First-principles data

Crystal & Symmetry & Case & Functional & Remark & Highest phonon wavenumber at q = 0 (without LO–TO splitting) [cm-1] & lab value \\
\hline
MgPbSn4Se6 & P2/m & - & GGA-PBEsol & without LO-TO splitting & 193 & - \\
Ti3TaNb2W3Al3 & Imm2 & +2% (001) biaxial strain, out-of-plane dimension fixed & GGA-PBEsol & without LO-TO splitting & 322 & - \\
CaYPt2 & P4/mmm & ε_[001] = +1.5%, uniaxial & LDA & without LO-TO splitting & 241 & - \\
Cs4Sn3PbSb4 & P3m1 & -2.4% biaxial strain in the (10-10) plane & GGA-PBEsol & without LO-TO splitting & 160 & - \\
Zn4SeS2Te & I-4 & -2% biaxial strain in the (100) plane & r²SCAN & without LO-TO splitting & 313 & - \\
CaCu2Sn & R-3m & - & HSE06 & without LO-TO splitting & 202 & - \\
LaYAgAl & P4mm & - & PET-MAD-S 1.6 (machine-learned potential) & without LO-TO splitting & 227 & - \\
Ca2MgAl3 & R-3m & - & PET-MAD-S 1.6 (machine-learned potential) & without LO-TO splitting & 333 & - \\
WC-type zirconium monosulfide & - & biaxial ε_∥ = -2%, (10-10) plane & GFN1-xTB (tight binding) & without LO-TO splitting & 232 & - \\
CrFe4Pd & F-43m & - & GGA-PBEsol & doubtful; without LO-TO splitting & 374 & - \\
Na2YKI5Br & P1 & - & r²SCAN & without LO-TO splitting & 179 & - \\
B3 beryllium selenide & - & - & rev-vdW-DF2 & without LO-TO splitting & 496 & BeSe (F-43m): highest zone-centre phonon 501 cm⁻¹ (film, Raman scattering) \\
MgLa2 & Cmcm & +1% (001) biaxial strain, out-of-plane dimension fixed & GGA-PBEsol & without LO-TO splitting & 190 & - \\
La6Cu3Ni & Amm2 & ε_[010] = +1%, uniaxial & PET-OMAD-S (machine-learned potential) & without LO-TO splitting & 131 & - \\
WC & Fm-3m & on the lattice of TiC & HSE06 & without LO-TO splitting & 445 & - \\
In4Se3S & R3m & -1% uniaxial strain along [11-20] & MACE-MPA-0+D3(BJ) (machine-learned potential) & without LO-TO splitting & 269 & - \\
tantalum monoxide (TaO) & R-3m & at a pressure of 8 GPa & LDA & without LO-TO splitting & 393 & - \\
LaRhP & I41md & - & GGA-PBEsol & without LO-TO splitting & 334 & - \\
Ca2OTe & P4/nmm & - & r²SCAN+D4 & without LO-TO splitting & 426 & - \\
CsAu2RhCl6 & R-3 & at a pressure of 6 GPa & GGA-PBEsol & without LO-TO splitting & 382 & - \\
La3AlS & Pm-3m & - & LDA & without LO-TO splitting & 382 & - \\
Sn3Pb2Si3 & P3m1 & +1% (10-10) biaxial strain, out-of-plane dimension fixed & PET-MAD-S 1.6+D3(BJ) (machine-learned potential) & without LO-TO splitting & 324 & - \\
Mg2Hg5S7 & R3m & +4.5% shear strain between [0001] and [1-100] & PET-OMAD-S (machine-learned potential) & without LO-TO splitting & 355 & - \\
Hg4SSeTe2 & P-42m & - & GGA-PBEsol & without LO-TO splitting & 225 & - \\
dimanganese boride (Mn2B) & I4/mcm & - & HSE06 & without LO-TO splitting & 634 & - \\
NaBiTe2 & R3m & - & GGA-PBEsol & without LO-TO splitting & 144 & - \\
Zn3Ir & I4/mmm & - & PET-OMAD-S (machine-learned potential) & without LO-TO splitting & 210 & - \\
TiHfB2 & Amm2 & - & GGA-PBEsol & without LO-TO splitting & 706 & - \\
InB4P3As2 & R3m & at a pressure of 6 GPa & r²SCAN & without LO-TO splitting & 797 & - \\
Ag2TaNb5O16 & P1 & - & r²SCAN & without LO-TO splitting & 892 & - \\
Sc2CoIn & P4/mmm & - & HSE06 & without LO-TO splitting & 261 & - \\
La2GaAl2Ge & P-6m2 & biaxial ε_∥ = +1%, (0001) plane & r²SCAN & without LO-TO splitting & 333 & - \\